{"formula": "ScZrTaO6", "sg": "P42nm", "case": "+1.5% shear strain between [001] and [110]", "xc": "DFT-r2SCAN", "electron effective mass [mₑ]": 1.49}
{"formula": "RbYbSe2", "sg": "R-3m", "case": "+0.5% biaxial strain in the (0001) plane", "xc": "OFR2", "volume [A^3/atom]": 28.8}
{"formula": "kesterite CdCu2GeSe4", "xc": "N12-SX", "lowest photon energy hν with α ≥ 10 μm⁻¹ [eV]": 1.792, "R(589 nm) [%]": 37.11, "refractive index at a wavelength of 589 nm": 3.677, "extinction coefficient κ (λ = 589 nm)": 1.229, "refractive index at a wavelength of 193 nm": 2.632, "extinction coefficient κ (λ = 193 nm)": 1.782}
{"formula": "In3Al2P5", "sg": "#160", "experimental value": "In3Al2P5 (alloy, P63mc): band gap = 2.23 eV (nanostructure, 300 K, photoluminescence)", "xc": "WC", "computed E_g (direct) [eV]": 1.210}
{"formula": "InAl4P4As", "sg": "I-4", "xc": "DFT-PBEsol", "E_f [eV per atom]": -0.47}
{"formula": "rhombohedral lanthanum ferrite", "case": "uniaxially strained by +1% along [11-20]", "experimental value": "unstrained LaFeO3 (Pnma): ordered moment = 4.6 μB (for Fe)", "xc": "DFT-r2SCAN", "largest atomic spin magnetic moment [μB]": 3.923, "axial stress under uniaxial loading (tensile positive) [GPa]": 2.513}
{"formula": "Mg3GaSn4", "sg": "#47", "case": "ε_biax = +1% in the (001) plane", "xc": "DFT (LDA)", "DOS near E_F (about ±0.2 eV) [states/eV per atom]": 0.437}
{"formula": "TeO2Br2", "sg": "P4/mmm", "xc": "DFT (LDA)", "DOS near E_F (about ±0.2 eV) [states/eV per atom]": 0.604}